Calculated properties

According to GGA-PBEsol, CoGe (space group Pnma) has a N(E) within ~0.2 eV of EF of 0.812 states/eV per atom. At the HSEsol level, rhombohedral BiSbAs2 (space group R3m) (uniaxial strain ∥ [1-100]: -1%) shows a N(E) within ~0.2 eV of EF of 0.109 states/eV per atom. At the HSE level, hcp Ni (space group P63/mmc) (remark: doubtful: the cell isn't fully relaxed; without LO-TO splitting) shows a top zone-centre optical mode of 423 1/cm. At the DFT-LDA level, cubic RbPN2 (space group Fd-3m) shows a heat of formation of -0.9 eV atom⁻¹. At the GGA-PBEsol level, tetragonal Mn2P (space group P4/nmm) (remark: not the ground state) shows a cell volume per atom of 11 Å³/atom. In experiments on Mn2P (P-62m), the volume is 12.26 Å³/atom (diffraction). According to HSE, tetragonal BeAgAuSiS4 (space group I-4) (remark: doubtful: it includes the strain energy of another functional's geometry) has an E_mix (ref. BeAg2SiS4 and BeAu2SiS4, both I-4) of -2.449 meV/atom. At the PET-OMat-S (machine-learned potential) level, rhombohedral GeSi8C (space group R3m) (+1.5% biaxial strain parallel to (10-10)) shows a ΔE vs. the undeformed cell of 4.917 meV/atom and an average of the two in-plane principal stresses (tension taken as positive) of 2.814 GPa. At the GGA-PBEsol level, Rh2B (space group Pnnm) shows a polycrystalline longitudinal sound velocity of 5.881 km/s, a S-wave velocity of the polycrystalline material of 2.566 km/s and a Debye temperature from elastic constants of 379.6 K. At the r²SCAN level, monoclinic ZnN6 (space group C2) (uniaxial strain ∥ [100]: +1%) shows a lowest optical phonon frequency at Γ (imaginary shown as negative) of 56.03 1/cm, an average high-frequency dielectric constant of 2.922 and a n∞ (orientational average) of 1.709. According to GGA-PBEsol, rhombohedral Ag3AuSe2 (space group R-3c) (keeping the Na3AuSe2 lattice) has a calculated band gap Eg of 0.9 eV. In experiments on unstrained Ag3AuSe2 (I4132), the band gap is 0.9 eV (powder, diffuse reflectance). According to PET-OMat-S (machine-learned potential), orthorhombic VCr3B2 (space group Fmm2) has a heat of formation of -0.4 eV atom⁻¹. At the r²SCAN level, trigonal MgCd3Zn2Se6 (space group P3m1) (+1.6% biaxial strain parallel to (11-20)) (remark: without LO-TO splitting) shows a top zone-centre optical mode of 304 1/cm.